{"compound": "BN", "space_group": "F-43m", "method": "B3LYP", "maximum zone-centre vibrational frequency of the computational cell [cm-1]": 1168}
{"compound": "Mg2NiAl3", "space_group": "P6_3/mmc", "method": "EAM (force field)", "elastic constant C44 [GPa]": 26.77, "ν_VRH": 0.358, "speed of sound (longitudinal, polycrystalline) [km/s]": 6.300, "isotropic aggregate V_S [km/s]": 2.965, "Debye temperature Θ_D from the average sound velocity [K]": 383.2}
{"compound": "CsCuSe", "space_group": "Cmcm", "system": "+1.2% uniaxial strain along [100]", "method": "DFT (LDA)", "average volume per atom [A^3/atom]": 33.8}
{"compound": "ScRh2NiB", "space_group": "P4/mmm", "method": "PET-OMat-S (machine-learned potential)", "heat of formation [eV per atom]": -0.70}
{"compound": "Mn2CoSn", "space_group": "F-43m", "method": "DFT (r2SCAN)", "average volume per atom [A^3/atom]": 14.9}
{"compound": "Sr2Au2ZnSi5", "space_group": "Amm2", "system": "-0.5% uniaxial strain along [100]", "method": "mBEEF", "electronic DOS in a window of about ±0.2 eV centered on the Fermi energy [states/eV per atom]": 0.361, "strain energy E_s [meV per atom]": 0.128, "axial stress under uniaxial loading (tensile positive) [GPa]": -0.389}
{"compound": "Fe8Co2GaSn", "space_group": "I4/mmm", "method": "DFT (r2SCAN)", "electronic DOS in a window of about ±0.4 eV centered on the Fermi energy [states/eV per atom]": 0.621, "spin polarization ratio near the Fermi energy [%]": -50.65, "maximum local spin moment [μ_B]": 2.941}
{"compound": "HfWB2", "space_group": "Amm2", "method": "DFT (r2SCAN)", "bulk resistivity at room temperature [μΩ cm]": 16.4}
{"compound": "NiAlSn", "space_group": "F-43m", "method": "DFT (r2SCAN)", "density [g cm⁻³]": 6.631, "mean nearest-neighbor separation [angstrom]": 2.552, "unit-cell edge length a [angstrom]": 5.894, "⟨d_NN⟩ (Ni site, 8-fold coordination) [angstrom]": 2.552}
{"compound": "TiSn2O6", "space_group": "P-31m", "system": "on the lattice of ZrSn2O6", "method": "hybrid DFT (HSE06)", "remark": "without LO-TO splitting", "highest optical phonon frequency at Γ [cm-1]": 645}
{"compound": "Li3PTeSe3", "space_group": "Cm", "method": "optB88-vdW", "remark": "without LO-TO splitting", "highest optical phonon frequency at Γ [cm-1]": 408}
{"compound": "ordered Ge0.25Si0.75", "space_group": "Pmmn", "system": "+1.5% biaxial strain in the (001) plane", "method": "MN12-SX", "calculated band-gap energy [eV]": 0.79}
{"compound": "CuAu3Sn4Sb4", "space_group": "P-43m", "method": "AM05", "average volume per atom [A^3/atom]": 24.7}
{"compound": "ZrWSn2Se3S5", "space_group": "P1", "method": "DFT-PBEsol", "average volume per atom [A^3/atom]": 24.0}
{"compound": "Cu2ZnSnS4", "space_group": "I-4", "method": "HISS", "average volume per atom [A^3/atom]": 19.9, "expt.": "volume 20.02 Å³/atom (293 K, diffraction)"}
{"compound": "ordered KLiSe0.25S0.25Te0.5", "space_group": "I4mm", "method": "PET-OMAD-S (machine-learned potential)", "arithmetic mean of the Voigt and Reuss shear moduli [GPa]": 13.85, "VRH Young's modulus [GPa]": 34.45, "maximum zone-centre vibrational frequency of the computational cell [cm-1]": 383.4, "energy relative to the composition-weighted average of K2Li2SeTe and K2Li2STe in their P4mm forms [meV per atom]": -0.115, "ν_VRH": 0.243, "speed of sound (longitudinal, polycrystalline) [km/s]": 3.712}
{"compound": "TiGaSb", "space_group": "P4/nmm", "method": "DFT (r2SCAN)", "phonon contribution to the basal-plane electrical resistivity at 300 K [μΩ cm]": 55.67, "phonon-limited resistivity along the c axis at 300 K [μΩ cm]": 97.75, "electron-phonon coupling constant λ": 1.157, "electron mean free path λ (300 K) [nm]": 1.906}
{"compound": "Fr2RbH3", "space_group": "I4/mmm", "system": "-3% biaxial strain in the (100) plane, other dimensions held", "method": "WC", "calculated direct gap E_g,dir [eV]": 1.922}
{"compound": "moncheite (PtTe2)", "method": "DFT (r2SCAN)", "electronic DOS in a window of about ±0.2 eV centered on the Fermi energy [states/eV per atom]": 0.377, "average band velocity magnitude at E_F [10⁵ m/s]": 5.078}
{"compound": "TiPt2S3Se3", "space_group": "P3m1", "method": "vdW-DF3-opt2", "heat of formation [eV per atom]": -0.69}
{"compound": "ordered In0.25Ga0.75P0.5As0.5", "space_group": "P3m1", "method": "hybrid DFT (HSE06)", "calculated direct gap E_g,dir [eV]": 0.929}
{"compound": "Ba3SiSe5", "space_group": "I4/mcm", "method": "M06-2X", "calculated direct gap E_g,dir [eV]": 4.614, "expt.": "Ba3SiSe5 (orthorhombic, Pnma): band gap 2.58 eV"}
{"compound": "ordered Mg0.5Zn0.5O", "space_group": "R3m", "system": "-1.5% biaxial strain in the (0001) plane, other dimensions held", "method": "TASK", "calculated band-gap energy [eV]": 3.02, "expt.": "Mg0.5Zn0.5O (alloy): band gap 4.5 eV (film)"}
{"compound": "SrPb5Te6", "space_group": "C2/m", "method": "DFT-PBEsol", "remark": "doubtful", "static ε_r": 93.4}